r²SCAN gives CoCuSn (I4mm) (at 8 GPa) a net magnetic moment of 0.26 μB/atom. WC predicts that HfFe2In (P4/mmm) (remark: doubtful: it includes the strain energy of another functional's geometry) has a formation energy of 0.00 eV/atom. HSE06 predicts that MnCo3 (P-6m2) (remark: doubtful: it includes the strain energy of another functional's geometry) has a formation energy of 0.39 eV/atom. PET-OMat-S (machine-learned potential) predicts that CoIn4 (Im-3m) (remark: without LO-TO splitting) has a highest zone-center phonon frequency of 209 cm-1. r²SCAN predicts that Hf8GaN4 (I4/m) has a density of 12.92 g/cm³, a mean distance to the nearest neighbour of 2.268 Å, a lattice constant a of 11.11 Å, a lattice constant c of 3.233 Å and a mean distance from the Hf site to its 3 nearest neighbours of 2.237 Å. MACE-MPA-0 (machine-learned potential) gives rock-salt hafnium mononitride (-1.2% uniaxial strain along [111]) a volume of 11.6 Å³/atom. When unstrained HfN (Fm-3m) is measured, the volume is 11.53 Å³/atom (diffraction). r²SCAN gives Cr3Rh4 (I4/mmm) (-1.5% biaxial strain in the (001) plane) a strain normal to the (001) plane of 1.473 %. HSE06 gives Ag3AsS3Te (R3m) a density of 3.643 g/cm³, a mean distance to the nearest neighbour of 2.400 Å, a lattice constant a of 9.589 Å, a lattice constant c of 10.69 Å and a mean distance from the As site to its 3 nearest neighbours of 2.177 Å. PET-OMat-S (machine-learned potential) gives Cu6MgGe (Amm2) a formation energy of -0.03 eV/atom. r²SCAN predicts that bcc elemental silver (at 10 GPa) has a lattice constant a of 3.182 Å, a density of 11.12 g/cm³, a mean distance to the nearest neighbour of 2.756 Å, a shortest distance from Ag to its first shell of neighbours of 2.756 Å, a longest distance from Ag to its first shell of neighbours of 2.756 Å and a change in volume of -7.641 %. In the lab, Ag (phase not stated) at ambient pressure shows a density of 10.5 g/cm³ (293 K, cubic). BEEF-vdW gives Ba2LaTaO6 (R-3) (+0.75% uniaxial strain along [1-100]) a computed smallest direct gap of 3.769 eV. PBEsol+DMFT gives FePt3Ni12 (P4/mmm) (at 8 GPa) a largest lasting moment of a d shell in the paramagnet of 2.515 μB and a largest instantaneous moment of a d shell of 2.738 μB. HSE06 gives LiLa2FeO6 (R-3) (+0.75% uniaxial strain along [0001]) (remark: not the ground state) a mean transverse strain of -0.198 %. r²SCAN predicts that TiNbMo14 (Cmmm) (-1.5% uniaxial strain along [001]) has a density of states within about 0.4 eV of the Fermi level of 0.543 states/eV per atom and a uniaxial stress, positive in tension of -4.479 GPa. GGA-PBEsol gives lanthanum monogermanide (Cmcm) a bulk modulus of 68 GPa. GGA-PBEsol predicts that YPt2Ge2 (P4/nmm) has a formation energy of -0.91 eV/atom.